| formula | symmetry | experiment | functional | result |
|---|---|---|---|---|
| CrCl₃·6H₂O | C2/c, #15 | - | r2SCAN+U+rVV10 | bulk modulus 23 GPa |
| GaNH₂ | P3m1, #156 | - | r2SCAN+rVV10 | distance to the next valence band 0.00 eV |
| Ag3(PO4)2 | P1 | - | DFT-r2SCAN | bulk modulus 48 GPa |
| Zr₄IrSi | P4/mcc, #124 | - | DFT-r2SCAN | permittivity at 633 nm (ε1) -1.8; permittivity at 633 nm (ε2) 20 |
| Sr₄Pd₃Au | Pmm2, #25 | - | DFT-r2SCAN | formation energy -0.67 eV per atom |
| W₃MoS₈ | P6̄m2, #187 | - | r2SCAN+rVV10 shifted to the HSE06 gap | calculated onset above band gap 0.83 eV; onset of direct absorption at 10 per μm 2.33 eV; direct absorption at 589 nm 0.32 per μm; efficiency of an ideal solar cell 0.5 μm thick by direct absorption 11.6 % |
| Ag₅Au₄Sn | P1̄, #2 | - | DFT-r2SCAN | states at the Fermi level per eV per atom of its element (Ag 4d) 0.048; states at the Fermi level per eV per atom of its element (Au 5d) 0.081; states at the Fermi level per eV per atom of its element (Sn 5s) 0.11; states at the Fermi level per eV per atom of its element (Sn 5p) 0.60 |
| Y₄Ni₃MnO₁₂ | P1̄, #2 | - | r2SCAN+U | log moment slope with log volume 0.52; hydrostatic bulk modulus 193 GPa |
| BaCuAl | Pnma, #62 | - | DFT-r2SCAN | states at the Fermi level 0.42 per eV per atom |
| La₂Ga₃Al₃ | Pm, #6 | - | DFT-r2SCAN | interband ε2 (0.5 eV) 37; interband ε2 (0.75 eV) 37; interband ε2 (1 eV) 38; interband ε2 (1.25 eV) 39; interband ε2 (1.5 eV) 42; interband ε2 (2 eV) 28 |
| C₁₀H₈O₄ | C2/c, #15 | - | DFT-HSE06 | calculated least direct gap 5.69 eV; calculated band gap with spin-orbit coupling 5.63 eV |
| Ca₂CoSi₂ | C2/m, #12 | - | DFT-r2SCAN | largest spin moment within a sphere 0.92 μB |
| Tl₂U₃S₈ | C2/m, #12 | - | r2SCAN+rVV10 | net magnetic moment 0.15 μB per atom |
| RbAg₃ZrSe₄ | P4̄3m, #215 | - | r2SCAN+rVV10 | electrons per atom (filled shells, Rb 4p) 6.0; band centre from the valence band top (filled shells, Rb 4p) -10.53 eV; electrons per atom (filled shells, Ag 4d) 9.8; band centre from the valence band top (filled shells, Ag 4d) -3.29 eV; electrons per atom (filled shells, Zr 4d) 2.9; electrons per atom (filled shells, Se 4p) 4.8 |
| Mg₃Ni₂CuIn₃ | P6̄2m, #189 | - | DFT-r2SCAN | electrons per atom (filled shells, In 5p) 2.9; band centre from the Fermi level (filled shells, In 5p) -3.23 eV |
| Ta₄Nb₃W₂ | C2/m, #12 | - | DFT-r2SCAN | interband ε2 (3 eV) 19; interband ε2 (5 eV) 20 |
| Cs₂CrCl₆ | P6₃mc, #186 | - | r2SCAN+U+rVV10 | electron mass (in the ab plane) 9.7 m_e; electron mass (along c) 11 m_e |
| Sr2SnBi2 | Immm | - | r2SCAN+rVV10 | elastic constant (C11) 65.2 GPa; elastic constant (C12) 36.8 GPa; elastic constant (C13) 18.6 GPa; elastic constant (C22) 76.6 GPa; elastic constant (C23) 13.5 GPa; elastic constant (C33) 78.3 GPa |
| CaGa₂Sb₂ | R3̄m, #166 | - | r2SCAN+rVV10 | volume 27.5 Å³ per atom |
| Li5WBr8 | Cmmm | - | r2SCAN+U | calculated band gap 4.15 eV |
| Pt2GaSb | P-6m2 | - | DFT-r2SCAN | formation energy -0.55 eV per atom |
| C10H8N4O6V | P21 | - | r2SCAN+rVV10 shifted to the HSE06 gap | onset of direct absorption at 1 per μm 3.33 eV; calculated onset above band gap 0.23 eV; onset of direct absorption at 10 per μm 3.35 eV; direct absorption at 589 nm 0.00 per μm; efficiency of an ideal solar cell 0.5 μm thick by direct absorption 1.5 % |
| half-Heusler HfCoSb | - | Young's modulus 192 GPa (sound velocities) | DFT-r2SCAN | shear modulus 91.5 GPa; Young's modulus 229 GPa; Poisson ratio 0.25; density 10.9 g/cm³; hydrostatic bulk modulus 153 GPa; universal anisotropy index 0.13 |
| K2Tl2HgBr6 | C2/m | - | r2SCAN+rVV10 | band centre from the valence band top (filled shells, Hg 5d) -5.74 eV; electrons per atom (filled shells, Br 4p) 5.6; band centre from the valence band top (filled shells, Br 4p) -1.61 eV |